Relaxed structures from a DFT study of interstitial Mn in MoS2 (R3m)

They can include metastable forms and reference structures, such as a clean host or a free molecule. Learned potentials proposed many of the starting structures, and made any amorphous part.

A periodic cell (MnMo16S32, charge +3), relaxed in r2SCAN+rVV10 with forces of up to 0.14 eV/Å left:
49
Lattice="6.3508 -3.6667 -6.1949 0 7.3333 -6.1949 6.3508 3.6667 6.1949" pbc="T T T"
Mn 7.943 4.597 -9.083
S 6.347 3.66 -7.797
S 1.589 6.402 -7.732
Mo 4.764 -0.917 -6.158
Mo 3.176 1.83 -6.175
Mo 6.361 1.812 -6.24
Mo 1.59 4.579 -6.159
Mo 4.754 4.593 -6.241
Mo 7.941 4.58 -6.248
S 7.939 0.93 -4.662
S 6.353 3.665 -4.7
S 9.526 3.665 -4.698
S 4.781 6.407 -4.665
S 7.94 6.415 -4.698
S 11.1 6.408 -4.663
S 6.422 -1.871 -4.599
S 4.781 0.931 -4.636
S 3.201 3.672 -4.639
S 1.59 6.484 -4.603
S 4.742 -0.902 -1.593
S 7.941 -0.902 -1.602
S 1.589 4.552 -1.592
S 3.184 7.327 -1.6
S 3.192 1.842 -1.54
S 12.688 1.841 -1.54
S 6.341 1.877 -1.543
S 9.539 1.876 -1.543
S 4.793 4.555 -1.544
S 7.94 4.584 -1.537
S 11.087 4.555 -1.546
S 6.393 7.323 -1.545
S 9.486 7.323 -1.546
Mo 3.183 -0.006 -0.016
Mo 6.334 0.002 -0.045
Mo 9.548 0.002 -0.044
Mo 1.59 2.749 -0.014
Mo 4.767 2.749 0.038
Mo 7.941 2.751 0.023
Mo 3.169 5.479 -0.044
Mo 6.355 5.496 0.02
Mo 4.777 8.26 -0.043
S 3.107 1.794 1.596
S 6.355 1.811 1.559
S 9.526 1.812 1.559
S 4.749 4.598 1.559
S 7.941 4.581 1.583
S 6.33 7.338 1.557
S 4.787 2.764 4.603
Mo 6.348 3.661 6.18

A periodic cell (MnMo16S32, charge +3, atomic moments summing to 2 μB), relaxed in r2SCAN+rVV10 with forces of up to 0.19 eV/Å left:
49
Lattice="6.3508 -3.6667 -6.1949 0 7.3333 -6.1949 6.3508 3.6667 6.1949" pbc="T T T"
Mn 7.912 4.598 -9.222
S 6.342 3.663 -7.763
Mo 3.182 1.834 -6.186
Mo 6.371 1.812 -6.209
Mo 4.761 4.604 -6.208
Mo 7.944 4.583 -6.177
S 6.35 3.666 -4.656
S 9.533 3.664 -4.655
S 7.941 6.426 -4.657
S 6.378 -1.842 -4.637
S 4.77 0.924 -4.644
S 7.942 0.914 -4.643
S 3.19 3.667 -4.642
S 1.601 6.43 -4.642
S 4.767 6.418 -4.647
S 11.115 6.418 -4.643
S 4.753 -0.91 -1.583
S 7.939 -0.894 -1.564
S 3.187 1.837 -1.558
S 12.692 1.836 -1.554
S 6.344 1.851 -1.554
S 9.532 1.85 -1.556
S 1.59 4.563 -1.578
S 11.106 4.574 -1.551
S 3.196 7.322 -1.572
S 6.364 7.329 -1.551
S 9.515 7.331 -1.551
S 7.938 10.065 -1.557
S 4.774 4.572 -1.549
S 7.939 4.588 -1.546
Mo 3.185 -0.01 -0.03
Mo 6.331 -0.004 -0.02
Mo 9.552 0 -0.02
Mo 1.592 2.75 -0.025
Mo 7.939 2.747 0.002
Mo 4.775 2.753 0.009
Mo 11.101 2.753 0.007
Mo 3.162 5.48 -0.015
Mo 6.35 5.498 0.01
Mo 7.94 8.231 0.012
Mo 4.773 8.266 -0.011
S 6.356 1.827 1.549
S 9.521 1.828 1.549
S 3.151 1.807 1.561
S 4.758 4.589 1.552
S 7.941 4.581 1.56
S 6.342 7.333 1.555
S 4.783 2.758 4.618
Mo 6.351 3.658 6.175

A periodic cell (MnMo16S32, charge +3, atomic moments summing to 3.8 μB), relaxed in r2SCAN+rVV10 with forces of up to 0.22 eV/Å left:
49
Lattice="6.3508 -3.6667 -6.1949 0 7.3333 -6.1949 6.3508 3.6667 6.1949" pbc="T T T"
Mn 7.937 4.582 -9.226
S 6.295 3.636 -7.734
Mo 3.179 1.829 -6.184
Mo 6.354 1.807 -6.193
Mo 4.747 4.593 -6.188
Mo 7.941 4.579 -6.192
S 6.345 -1.82 -4.672
S 6.352 3.667 -4.652
S 9.529 3.667 -4.652
S 1.591 6.416 -4.663
S 7.94 6.425 -4.662
S 4.763 0.915 -4.639
S 7.941 0.908 -4.646
S 3.182 3.664 -4.63
S 4.763 6.427 -4.644
S 11.118 6.427 -4.642
S 4.752 -0.918 -1.57
S 7.94 -0.865 -1.554
S 3.188 1.837 -1.568
S 6.352 1.845 -1.564
S 9.529 1.845 -1.563
S 1.589 4.577 -1.567
S 4.778 4.58 -1.554
S 11.102 4.579 -1.553
S 7.94 10.065 -1.557
S 7.94 4.589 -1.544
S 3.234 7.304 -1.539
S 6.366 7.33 -1.545
S 9.513 7.33 -1.545
Mo 3.184 -0.006 -0.029
Mo 6.332 0.004 -0.013
Mo 9.55 0.004 -0.012
Mo 7.941 2.745 -0.003
Mo 1.59 2.753 -0.035
Mo 4.786 2.755 -0.013
Mo 11.096 2.755 -0.011
Mo 3.177 5.474 0.001
Mo 6.352 5.496 0.011
Mo 7.941 8.227 0.01
Mo 4.784 8.26 0.007
S 3.188 1.846 1.522
S 6.357 1.833 1.545
S 9.523 1.833 1.546
S 4.767 4.582 1.555
S 7.94 4.578 1.558
S 6.348 7.33 1.564
S 4.778 2.749 4.626
S 6.341 5.503 4.629
Mo 6.347 3.66 6.167

A periodic cell (MnMo16S32, charge +1, atomic moments summing to 3.9 μB), relaxed in r2SCAN+rVV10 with forces of up to 0.48 eV/Å left:
49
Lattice="6.3508 -3.6667 -6.1949 0 7.3333 -6.1949 6.3508 3.6667 6.1949" pbc="T T T"
Mn 7.94 4.588 -9.189
S 6.303 3.644 -7.75
Mo 3.183 1.83 -6.19
Mo 6.341 1.814 -6.194
Mo 4.746 4.596 -6.198
Mo 7.947 4.573 -6.185
S 6.341 -1.839 -4.668
S 6.347 3.668 -4.651
S 1.592 6.427 -4.671
S 7.938 6.42 -4.656
S 4.76 0.915 -4.631
S 7.941 0.908 -4.644
S 3.179 3.663 -4.632
S 9.536 3.664 -4.647
S 4.756 6.421 -4.633
S 11.125 6.42 -4.632
S 4.767 -0.921 -1.586
S 3.188 1.844 -1.572
S 6.352 1.845 -1.563
S 9.526 1.842 -1.562
S 12.691 1.843 -1.571
S 1.589 4.582 -1.56
S 4.779 4.578 -1.564
S 11.102 4.579 -1.564
S 3.227 7.305 -1.557
S 6.363 7.329 -1.557
S 9.514 7.328 -1.559
S 7.938 10.071 -1.566
S 7.936 -0.874 -1.542
S 7.941 4.584 -1.548
Mo 3.203 -0.009 -0.039
Mo 6.322 0.01 -0.003
Mo 9.557 0.006 0
Mo 7.941 2.743 0.003
Mo 1.59 2.754 -0.026
Mo 4.785 2.758 -0.007
Mo 11.097 2.758 -0.007
Mo 3.191 5.481 0
Mo 6.351 5.496 0.005
Mo 7.942 8.233 -0.002
Mo 4.78 8.26 -0.002
S 3.188 1.825 1.529
S 6.356 1.837 1.561
S 9.526 1.836 1.56
S 4.771 4.582 1.563
S 7.942 4.579 1.56
S 6.351 7.331 1.561
S 4.76 2.747 4.612
Mo 6.33 3.66 6.159

A periodic cell (MnMo16S32, charge -3), relaxed in r2SCAN+rVV10 with forces of up to 0.15 eV/Å left:
49
Lattice="6.3508 -3.6667 -6.1949 0 7.3333 -6.1949 6.3508 3.6667 6.1949" pbc="T T T"
Mo 6.367 3.673 -12.355
S 6.357 3.674 -7.766
Mo 7.928 -0.892 -6.221
Mo 6.348 1.837 -6.214
Mo 9.498 1.828 -6.218
Mo 4.763 4.592 -6.212
Mo 7.951 4.59 -6.211
Mo 11.113 4.553 -6.161
Mo 9.51 7.339 -6.161
S 4.762 0.921 -4.656
S 3.173 3.671 -4.663
S 6.352 3.671 -4.662
S 4.762 6.428 -4.656
S 6.354 -1.806 -4.637
S 7.932 0.918 -4.642
S 9.506 3.638 -4.636
S 1.611 6.414 -4.642
S 7.914 6.415 -4.643
S 11.113 6.407 -4.631
S 4.761 -0.922 -1.584
S 7.969 -0.912 -1.562
S 3.182 1.839 -1.557
S 6.34 1.84 -1.558
S 9.525 1.809 -1.555
S 1.575 4.588 -1.578
S 4.762 4.572 -1.553
S 7.95 4.589 -1.579
S 11.114 4.578 -1.569
S 3.196 7.339 -1.557
S 6.329 7.34 -1.557
S 9.519 7.342 -1.571
S 4.763 10.07 -1.558
Mo 3.182 -0.02 -0.034
Mo 6.342 -0.019 -0.036
Mo 4.76 2.747 -0.015
Mo 11.113 2.744 -0.012
Mo 7.947 2.776 -0.029
Mo 6.377 5.495 -0.025
Mo 9.528 5.504 -0.02
Mo 7.924 8.257 -0.016
S 9.519 1.86 1.556
S 7.943 4.585 1.552
S 6.37 7.304 1.558
S 3.139 1.817 1.656
S 6.383 1.82 1.653
S 4.762 4.614 1.662
Mn 4.763 2.735 2.564
S 7.906 2.756 4.632
S 6.351 5.475 4.641

A periodic cell (MnMo16S32, charge -2, atomic moments summing to 1.1 μB), relaxed in r2SCAN+rVV10 with forces of up to 0.56 eV/Å left:
49
Lattice="6.3508 -3.6667 -6.1949 0 7.3333 -6.1949 6.3508 3.6667 6.1949" pbc="T T T"
Mo 6.381 3.684 -12.343
S 6.359 3.677 -7.761
S 11.113 6.395 -7.654
Mo 7.909 -0.902 -6.221
Mo 6.352 1.837 -6.214
Mo 9.49 1.843 -6.217
Mo 4.763 4.586 -6.21
Mo 7.948 4.587 -6.196
Mo 11.114 4.527 -6.137
Mo 9.496 7.351 -6.148
S 4.762 0.932 -4.656
S 7.927 0.921 -4.651
S 3.179 3.668 -4.655
S 6.347 3.668 -4.655
S 4.763 6.415 -4.653
S 6.343 -1.806 -4.627
S 9.497 3.639 -4.615
S 1.623 6.416 -4.635
S 7.902 6.416 -4.636
S 11.113 6.41 -4.613
S 4.76 -0.927 -1.59
S 7.952 -0.915 -1.553
S 3.153 1.829 -1.586
S 6.368 1.829 -1.587
S 9.535 1.816 -1.556
S 1.572 4.587 -1.587
S 4.761 4.597 -1.567
S 7.949 4.588 -1.587
S 11.112 4.581 -1.567
S 3.185 7.349 -1.55
S 9.514 7.344 -1.567
S 6.337 7.35 -1.55
Mo 4.763 2.723 -0.078
Mo 3.194 -0.015 -0.044
Mo 6.333 -0.015 -0.045
Mo 7.967 2.766 -0.026
Mo 11.114 2.751 -0.004
Mo 6.387 5.51 -0.022
Mo 9.526 5.504 -0.019
Mo 7.93 8.254 -0.001
S 4.762 4.583 1.541
S 7.949 4.588 1.544
S 3.075 1.831 1.619
S 6.447 1.832 1.617
S 9.532 1.861 1.567
S 6.38 7.307 1.58
Mn 4.763 2.721 2.605
S 7.921 2.752 4.642
S 6.337 5.483 4.638

A periodic cell (MnMo16S32, atomic moments summing to 3.1 μB), relaxed in r2SCAN+rVV10 with forces of up to 0.28 eV/Å left:
49
Lattice="6.3508 -3.6667 -6.1949 0 7.3333 -6.1949 6.3508 3.6667 6.1949" pbc="T T T"
Mn 7.941 4.553 -9.191
S 6.294 3.639 -7.745
Mo 6.367 1.812 -6.187
Mo 9.515 1.813 -6.187
Mo 4.737 4.597 -6.196
Mo 7.94 4.563 -6.184
S 6.339 -1.834 -4.667
S 1.589 6.421 -4.666
S 7.94 6.417 -4.65
S 4.759 0.917 -4.637
S 7.94 0.902 -4.621
S 3.17 3.664 -4.635
S 6.342 3.668 -4.641
S 9.538 3.669 -4.641
S 4.754 6.422 -4.629
S 11.127 6.423 -4.629
S 4.766 -0.918 -1.582
S 3.185 1.843 -1.575
S 6.354 1.843 -1.568
S 9.526 1.843 -1.567
S 1.589 4.581 -1.574
S 4.769 4.583 -1.556
S 7.94 4.578 -1.558
S 11.111 4.582 -1.556
S 6.364 7.325 -1.567
S 9.515 7.325 -1.567
S 7.94 -0.863 -1.547
S 3.234 7.307 -1.549
Mo 3.206 -0.009 -0.036
Mo 6.318 0.011 0.001
Mo 9.564 0.01 0
Mo 7.941 2.744 -0.001
Mo 1.589 2.767 -0.025
Mo 4.785 2.754 -0.009
Mo 11.098 2.754 -0.009
Mo 6.361 5.5 0.001
Mo 9.521 5.5 0.001
Mo 7.941 8.23 -0.013
Mo 4.793 8.265 -0.001
S 3.192 1.834 1.527
S 6.357 1.842 1.563
S 9.525 1.841 1.563
S 4.771 4.584 1.558
S 7.941 4.579 1.56
S 6.361 7.331 1.56
S 4.763 2.748 4.612
S 7.94 2.743 4.617
S 6.344 5.509 4.619
Mo 6.325 3.657 6.158

A periodic cell (MnMo16S32, charge +2, atomic moments summing to 4.7 μB), relaxed in r2SCAN+rVV10 with forces of up to 0.27 eV/Å left:
49
Lattice="6.3508 -3.6667 -6.1949 0 7.3333 -6.1949 6.3508 3.6667 6.1949" pbc="T T T"
Mn 7.94 4.584 -9.228
S 6.297 3.635 -7.738
Mo 3.178 1.832 -6.19
Mo 6.353 1.81 -6.196
Mo 4.746 4.592 -6.195
Mo 7.941 4.582 -6.195
S 6.339 -1.826 -4.669
S 6.351 3.665 -4.653
S 9.53 3.666 -4.652
S 1.59 6.399 -4.668
S 7.94 6.419 -4.653
S 4.761 0.918 -4.636
S 7.94 0.909 -4.642
S 3.179 3.66 -4.635
S 4.76 6.419 -4.642
S 11.121 6.419 -4.641
S 4.758 -0.914 -1.57
S 3.188 1.839 -1.567
S 6.353 1.847 -1.559
S 9.527 1.847 -1.559
S 1.589 4.576 -1.568
S 4.777 4.578 -1.558
S 7.94 4.585 -1.551
S 11.103 4.578 -1.558
S 6.364 7.326 -1.558
S 9.515 7.326 -1.558
S 7.94 10.069 -1.565
S 7.94 -0.853 -1.545
S 3.232 7.302 -1.543
Mo 3.185 -0.006 -0.028
Mo 6.334 0.009 -0.002
Mo 9.548 0.009 -0.002
Mo 7.941 2.748 0.004
Mo 1.59 2.756 -0.028
Mo 4.785 2.759 -0.007
Mo 11.097 2.759 -0.007
Mo 3.178 5.477 0
Mo 6.353 5.499 0.005
Mo 7.941 8.226 -0.005
Mo 4.785 8.259 0
S 3.191 1.84 1.525
S 6.357 1.833 1.557
S 9.524 1.834 1.557
S 4.769 4.585 1.559
S 7.94 4.581 1.562
S 6.351 7.327 1.56
S 4.771 2.753 4.626
S 6.341 5.506 4.629
Mo 6.347 3.66 6.168

A periodic cell (MnMo16S32, charge -1, atomic moments summing to 2.2 μB), relaxed in r2SCAN+rVV10 with forces of up to 0.53 eV/Å left:
49
Lattice="6.3508 -3.6667 -6.1949 0 7.3333 -6.1949 6.3508 3.6667 6.1949" pbc="T T T"
Mo 6.354 3.669 -12.363
S 6.364 3.66 -7.752
S 6.37 -1.834 -7.712
S 4.767 0.903 -7.736
S 7.9 0.883 -7.737
S 3.194 3.661 -7.742
S 9.544 3.751 -7.742
Mo 4.775 -0.917 -6.161
Mo 3.195 1.81 -6.181
Mo 6.327 1.847 -6.162
Mo 4.808 4.577 -6.2
Mo 7.917 4.595 -6.173
Mo 6.384 7.335 -6.17
Mo 9.547 7.326 -6.166
S 6.365 -1.834 -4.603
S 4.771 0.913 -4.602
S 7.943 0.925 -4.615
S 3.196 3.671 -4.647
S 6.358 3.675 -4.6
S 9.548 3.668 -4.637
S 1.624 6.426 -4.632
S 4.768 6.424 -4.633
S 7.958 6.417 -4.603
S 11.133 6.417 -4.601
Mn 3.181 5.439 -2.878
S 6.377 7.33 -1.558
S 1.596 -0.905 -1.547
S 4.792 -0.907 -1.55
S 7.956 -0.902 -1.536
S 3.193 1.849 -1.549
S 6.368 1.833 -1.518
S 9.545 1.828 -1.523
S 4.835 4.554 -1.542
S 7.971 4.57 -1.543
Mo 3.196 0.03 -0.013
Mo 1.626 2.732 0.045
Mo 4.764 2.733 0.044
Mo 7.966 2.749 0.032
Mo 3.189 5.477 0.032
Mo 6.413 5.515 0.029
Mo 7.935 8.245 -0.004
Mo 4.827 8.265 0.021
S 3.195 1.819 1.604
S 6.375 1.833 1.59
S 9.545 1.823 1.589
S 4.795 4.595 1.576
S 7.967 4.58 1.591
S 6.382 7.341 1.594
S 4.784 2.766 4.657

A periodic cell (MnMo16S32, charge -1, atomic moments summing to 1.9 μB), relaxed in r2SCAN+rVV10 with forces of up to 0.14 eV/Å left:
49
Lattice="6.3508 -3.6667 -6.1949 0 7.3333 -6.1949 6.3508 3.6667 6.1949" pbc="T T T"
Mo 6.33 3.678 -12.364
S 4.759 6.291 -7.842
S 4.754 0.931 -7.694
S 7.92 0.938 -7.706
S 3.168 3.666 -7.712
S 6.338 3.668 -7.707
S 9.516 3.676 -7.72
S 7.941 6.42 -7.723
S 11.104 6.422 -7.73
Mo 4.755 -0.936 -6.165
Mo 9.518 1.85 -6.159
Mo 3.144 1.858 -6.159
Mo 6.365 1.859 -6.157
Mo 1.582 4.587 -6.161
Mo 7.932 4.588 -6.16
Mo 11.103 4.591 -6.167
Mo 9.529 7.344 -6.168
Mo 7.888 -0.894 -6.136
Mo 4.75 4.549 -6.116
S 6.331 -1.842 -4.597
S 4.755 0.92 -4.634
S 7.937 0.937 -4.591
S 3.143 3.674 -4.585
S 6.364 3.676 -4.586
S 9.523 3.681 -4.602
S 1.597 6.436 -4.634
S 4.755 6.44 -4.634
S 7.912 6.436 -4.632
S 11.106 6.424 -4.607
Mn 4.75 0.947 -2.433
S 3.044 1.924 -1.601
S 6.462 1.918 -1.598
S 9.531 1.845 -1.526
S 12.676 1.844 -1.527
S 4.753 4.612 -1.528
S 7.937 4.604 -1.512
S 6.342 7.344 -1.523
S 7.918 10.087 -1.53
Mo 3.188 0.019 -0.015
Mo 6.328 0.015 -0.01
Mo 4.755 2.764 0.004
Mo 6.343 5.516 0.036
Mo 7.97 2.774 0.059
S 3.174 1.838 1.557
S 6.334 1.838 1.557
S 9.528 1.827 1.598
S 4.755 4.579 1.577
S 7.924 4.604 1.603
S 6.337 7.35 1.591

A periodic cell (MnMo16S32, charge +1, atomic moments summing to 5.5 μB), relaxed in r2SCAN+rVV10 with forces of up to 0.23 eV/Å left:
49
Lattice="6.3508 -3.6667 -6.1949 0 7.3333 -6.1949 6.3508 3.6667 6.1949" pbc="T T T"
Mn 7.94 4.581 -9.224
S 6.306 3.64 -7.731
Mo 6.362 1.808 -6.189
Mo 4.741 4.594 -6.192
Mo 7.942 4.583 -6.175
S 6.346 -1.829 -4.664
S 1.589 6.407 -4.659
S 4.757 0.913 -4.642
S 7.94 0.906 -4.633
S 3.171 3.663 -4.636
S 6.345 3.665 -4.64
S 9.536 3.664 -4.64
S 4.756 6.422 -4.645
S 7.94 6.427 -4.633
S 11.125 6.422 -4.644
S 4.76 -0.913 -1.565
S 3.183 1.84 -1.575
S 6.357 1.842 -1.564
S 9.523 1.841 -1.562
S 1.589 4.58 -1.575
S 4.77 4.582 -1.556
S 7.94 4.582 -1.563
S 11.109 4.581 -1.555
S 6.36 7.326 -1.567
S 9.519 7.325 -1.568
S 7.94 -0.861 -1.547
S 3.223 7.306 -1.536
Mo 3.175 -0.004 -0.03
Mo 6.34 0.01 0.004
Mo 9.542 0.009 0.005
Mo 7.94 2.749 0.001
Mo 1.59 2.756 -0.028
Mo 4.788 2.752 -0.019
Mo 11.096 2.752 -0.018
Mo 3.169 5.475 0.006
Mo 6.36 5.498 -0.002
Mo 9.522 5.499 -0.002
Mo 7.942 8.226 -0.019
Mo 4.788 8.261 0.003
S 3.184 1.839 1.531
S 6.359 1.835 1.562
S 9.521 1.835 1.562
S 4.773 4.579 1.552
S 7.94 4.584 1.559
S 6.36 7.329 1.558
S 7.939 2.738 4.612
S 4.768 2.753 4.63
S 6.345 5.506 4.62
Mo 6.356 3.663 6.165

A periodic cell (MnMo16S32, atomic moments summing to 2.8 μB), relaxed in r2SCAN+rVV10 with forces of up to 0.29 eV/Å left:
49
Lattice="6.3508 -3.6667 -6.1949 0 7.3333 -6.1949 6.3508 3.6667 6.1949" pbc="T T T"
Mn 6.367 -0.013 -8.674
S 3.19 3.669 -7.755
S 6.37 3.672 -7.768
S 1.617 6.397 -7.754
Mo 6.37 1.829 -6.23
Mo 1.63 4.583 -6.206
Mo 4.786 4.576 -6.202
Mo 7.957 4.576 -6.203
Mo 0.023 7.283 -6.182
Mo 3.202 7.32 -6.2
Mo 6.372 7.322 -6.204
Mo 9.543 7.321 -6.202
S 6.371 -1.84 -4.677
S 4.787 0.905 -4.68
S 7.954 0.906 -4.679
S 6.371 3.642 -4.66
S 3.202 3.668 -4.637
S 9.539 3.669 -4.637
S 1.625 6.404 -4.637
S 4.79 6.406 -4.643
S 7.954 6.407 -4.644
S 11.117 6.405 -4.638
S 4.785 -0.925 -1.562
S 7.956 -0.925 -1.563
S 3.209 1.816 -1.568
S 6.37 1.819 -1.567
S 9.534 1.816 -1.571
S 1.722 4.636 -1.626
S 4.795 4.571 -1.564
S 7.943 4.571 -1.565
S 11.017 4.637 -1.627
S 3.2 7.334 -1.56
S 4.775 10.064 -1.559
S 6.37 7.327 -1.545
Mo 1.609 2.737 -0.035
Mo 4.788 2.736 -0.009
Mo 7.954 2.736 -0.01
Mo 11.134 2.737 -0.035
Mo 3.23 5.507 0.012
Mo 6.371 5.466 -0.015
Mo 9.512 5.507 0.009
Mo 4.762 8.25 -0.01
S 3.184 1.831 1.535
S 6.372 1.819 1.549
S 9.559 1.831 1.533
S 6.371 7.32 1.521
S 4.793 4.56 1.554
S 7.948 4.559 1.553
S 6.378 5.359 4.57

A periodic cell (MnMo16S32, atomic moments summing to 2.8 μB), relaxed in r2SCAN+rVV10 with forces of up to 0.40 eV/Å left:
49
Lattice="6.3508 -3.6667 -6.1949 0 7.3333 -6.1949 6.3508 3.6667 6.1949" pbc="T T T"
S 9.503 3.702 -7.767
S 3.177 3.715 -7.748
S 6.321 3.713 -7.746
S 4.752 6.426 -7.624
Mo 6.361 1.873 -6.231
Mo 9.517 1.86 -6.222
Mo 1.578 4.611 -6.196
Mo 7.921 4.61 -6.194
Mo 11.101 4.607 -6.218
Mo 4.75 4.571 -6.131
S 6.395 -1.838 -4.669
S 7.936 0.947 -4.671
S 4.747 1.03 -4.669
S 9.523 3.686 -4.658
S 11.099 6.438 -4.671
S 3.131 3.67 -4.622
S 6.366 3.67 -4.621
S 1.545 6.428 -4.622
S 4.75 6.44 -4.592
S 7.954 6.427 -4.62
Mn 4.734 -0.861 -3.547
S 1.603 -0.89 -1.554
S 7.894 -0.891 -1.555
S 3.172 1.834 -1.551
S 6.324 1.832 -1.553
S 9.497 1.849 -1.592
S 1.585 4.616 -1.593
S 4.748 4.599 -1.576
S 7.91 4.616 -1.596
S 11.099 4.623 -1.59
S 6.345 7.369 -1.574
Mo 11.102 2.766 -0.081
Mo 9.506 0.002 -0.035
Mo 1.593 2.786 -0.034
Mo 4.751 2.772 -0.005
Mo 7.903 2.786 -0.037
Mo 6.332 5.527 -0.029
Mo 9.487 5.541 -0.038
Mo 3.132 0.037 0.064
Mo 6.37 0.037 0.063
S 9.448 1.826 1.525
S 4.75 4.619 1.534
S 7.913 4.613 1.521
S 6.328 7.353 1.537
S 3.159 1.894 1.57
S 6.34 1.895 1.57
S 4.749 2.766 4.608
S 6.353 5.515 4.603
Mo 6.343 3.669 6.162

A periodic cell (MnMo16S32, charge -1, atomic moments summing to 2.2 μB), relaxed in r2SCAN+rVV10 with forces of up to 0.50 eV/Å left:
49
Lattice="6.3508 -3.6667 -6.1949 0 7.3333 -6.1949 6.3508 3.6667 6.1949" pbc="T T T"
Mn 6.356 1.744 -9.082
S 6.361 3.722 -7.73
S 1.607 6.408 -7.738
S 4.772 6.41 -7.724
S 7.949 6.411 -7.725
Mo 1.624 4.558 -6.192
Mo 4.735 4.575 -6.165
Mo 7.989 4.577 -6.165
Mo 11.1 4.56 -6.192
Mo 3.201 7.314 -6.164
Mo 6.362 7.306 -6.158
Mo 9.522 7.314 -6.163
Mo 4.792 -0.952 -6.144
Mo 7.931 -0.952 -6.145
Mo 6.357 1.796 -6.148
S 6.361 -1.866 -4.584
S 4.759 0.907 -4.605
S 7.96 0.908 -4.607
S 3.174 3.657 -4.591
S 6.363 3.653 -4.623
S 9.549 3.657 -4.592
S 1.583 6.407 -4.624
S 4.774 6.398 -4.595
S 7.949 6.398 -4.594
S 11.141 6.408 -4.623
S 0.009 1.831 -1.541
S 3.184 1.814 -1.511
S 6.361 1.81 -1.516
S 9.536 1.814 -1.51
S 1.644 4.535 -1.528
S 11.072 4.533 -1.53
S 4.785 4.551 -1.534
S 7.935 4.552 -1.533
S 3.191 7.308 -1.548
S 6.361 7.308 -1.538
S 9.53 7.307 -1.548
S 4.764 10.075 -1.542
Mo 0.011 0.013 -0.006
Mo 4.781 2.729 0.041
Mo 7.942 2.731 0.041
Mo 3.227 5.495 0.041
Mo 6.361 5.456 0.022
Mo 9.496 5.494 0.042
S 3.191 1.812 1.598
S 6.361 1.804 1.596
S 9.531 1.812 1.599
S 4.784 4.56 1.6
S 7.937 4.56 1.601
S 6.361 7.316 1.554

A periodic cell (MnMo16S32, charge -1, atomic moments summing to 1.9 μB), relaxed in r2SCAN+rVV10 with forces of up to 0.30 eV/Å left:
49
Lattice="6.3508 -3.6667 -6.1949 0 7.3333 -6.1949 6.3508 3.6667 6.1949" pbc="T T T"
S 4.793 0.879 -7.75
S 3.202 3.639 -7.739
S 6.369 3.634 -7.709
S 4.783 6.362 -7.743
S 7.951 6.365 -7.727
Mo 3.224 1.806 -6.176
Mo 6.365 1.767 -6.189
Mo 9.5 1.805 -6.166
Mo 1.605 4.551 -6.193
Mo 4.76 4.556 -6.181
Mo 7.976 4.557 -6.173
Mo 3.201 7.29 -6.196
Mo 9.55 7.291 -6.186
Mo 6.358 7.253 -6.149
S 6.373 -1.875 -4.642
S 4.78 0.861 -4.629
S 7.944 0.854 -4.628
S 3.181 3.633 -4.624
S 6.362 3.617 -4.633
S 9.554 3.634 -4.616
S 1.603 6.387 -4.64
S 4.752 6.379 -4.616
S 7.973 6.384 -4.612
S 11.14 6.383 -4.628
Mn 6.337 3.638 -2.445
S 6.399 1.655 -1.685
S 4.658 4.646 -1.659
S 3.185 1.792 -1.572
S 9.558 1.783 -1.562
S 1.583 4.552 -1.555
S 8.057 4.612 -1.642
S 6.364 7.321 -1.565
S 4.774 10.043 -1.556
S 7.955 10.048 -1.555
S 3.176 7.31 -1.534
Mo 4.816 2.728 -0.065
Mo 1.595 2.716 -0.009
Mo 7.944 2.707 -0.046
Mo 11.139 2.709 -0.004
Mo 6.362 5.471 -0.037
Mo 4.78 8.22 0.007
Mo 6.364 10.959 -0.004
S 3.215 1.808 1.523
S 6.362 1.814 1.522
S 9.524 1.806 1.535
S 4.792 4.534 1.515
S 7.938 4.538 1.514
S 6.368 7.281 1.542
S 6.366 5.457 4.629

A periodic cell (MnMo16S32, atomic moments summing to 2.8 μB), relaxed in r2SCAN+rVV10 with forces of up to 0.38 eV/Å left:
49
Lattice="6.3508 -3.6667 -6.1949 0 7.3333 -6.1949 6.3508 3.6667 6.1949" pbc="T T T"
Mo 6.383 3.676 -12.321
S 6.358 3.675 -7.763
S 11.114 6.4 -7.619
Mo 7.917 -0.908 -6.224
Mo 6.346 1.834 -6.218
Mo 9.5 1.848 -6.228
Mo 1.584 4.584 -6.191
Mo 4.763 4.58 -6.213
Mo 7.942 4.584 -6.191
Mo 3.169 7.308 -6.223
Mo 6.355 7.309 -6.223
Mo 11.114 4.544 -6.128
Mo 9.495 7.343 -6.126
S 4.762 0.926 -4.655
S 7.927 0.921 -4.668
S 3.184 3.659 -4.654
S 6.341 3.659 -4.653
S 4.762 6.41 -4.665
S 6.352 -1.8 -4.618
S 9.496 3.645 -4.617
S 1.616 6.4 -4.615
S 7.909 6.401 -4.616
S 11.113 6.413 -4.588
S 4.761 -0.927 -1.582
S 3.158 1.822 -1.586
S 6.365 1.822 -1.587
S 1.573 4.588 -1.589
S 4.761 4.597 -1.586
S 7.95 4.588 -1.589
S 11.113 4.571 -1.571
S 9.517 7.342 -1.568
S 7.966 -0.917 -1.55
S 9.536 1.807 -1.545
S 3.189 7.355 -1.548
S 6.334 7.355 -1.549
Mo 4.763 2.74 -0.076
Mo 11.114 2.745 0.001
Mo 7.958 2.76 -0.029
Mo 6.376 5.514 -0.034
Mo 9.53 5.5 -0.023
S 3.115 1.801 1.532
S 6.407 1.802 1.531
S 7.948 4.588 1.527
S 4.762 4.676 1.529
S 9.523 1.866 1.575
S 6.38 7.311 1.577
Mn 4.76 2.789 2.651
S 7.908 2.75 4.644
S 6.338 5.473 4.649
